Simulation summary

Formula, Space group, System, experiment, Method, Remark, Result
BaMoSe4, I41/a, -, -, LAK, -, calculated energy gap 0.9 eV
Mn6ZnSiN2, P4/mmm, -, -, DFT (PBEsol), -, formation enthalpy -0.4 eV per atom
Co4NiPd3, R-3m, -, -, EAM (force field), -, compression modulus 175 GPa
Cs4CrSe4, I-42m, -, -, DFT (PBEsol), -, magnetic moment per atom 0.2 Bohr magnetons per atom
Ga5Al3TeSe7, P3m1, "-2.25% equibiaxial strain in (0001), other strain components zero", -, PET-OMat-S+D3(BJ) (machine-learned potential), -, strain energy 9.311 meV/atom; mean biaxial stress (tension positive) -2.767 GPa
Te2Se, R3m, +2.4% biaxial strain in the (0001) plane, -, HSE06+D3, -, calculated energy gap 0.5 eV
Au3CuInBi, P3m1, on the lattice of Ni3CuInBi, -, hybrid DFT (HSE06), -, density of states within about 0.2 eV of the Fermi energy 0.172 states/eV per atom
Xe, Fm-3m, -, -, mTASK, -, conduction-band effective mass 0.47 mₑ
H4FeO2Cl2, C2/m, -1.5% uniaxial strain along [001], -, DFT (PBEsol), doubtful, strain energy 0.401 meV/atom
Sn4Se3Te, Pm, -, -, MACE-MPA-0 (machine-learned potential), doubtful: it includes the strain energy of another functional's geometry, formation enthalpy -0.4 eV per atom
TiTaMo4, Cmmm, -, -, PET-OMat-S (machine-learned potential), -, formation enthalpy -0.2 eV per atom
CSe2, P42/mnm, external pressure of 4.5 GPa, -, DFT-LDA, -, lowest ω_opt(Γ) (< 0 if imaginary) 43.24 cm^-1
Tl2O, R-3m, +1.5% uniaxial strain along [11-20], unstrained Tl2O (R-3m): volume = 22.51 Å³/atom (diffraction), PET-MAD-S 1.6+D3(BJ) (machine-learned potential), -, volume per atom 23 Å³ per atom
C4H10N2O4, P212121, at 4 GPa, "C4H10N2O4 (P212121) at ambient pressure: optical gap = 5.1 eV (single crystal, UV-vis absorbance and diffuse reflectance edge)", HSE06+D3(BJ), -, calculated Eg^dir 6.760 eV
CCl3F3Si, C2/m, -, -, DFT-LDA, doubtful: it includes the strain energy of another functional's geometry, formation enthalpy -1.6 eV per atom
Rb2TlCl5, I4mm, -, -, DFT-LDA, without LO-TO splitting, highest phonon wavenumber at q = 0 (without LO–TO splitting) 281 cm^-1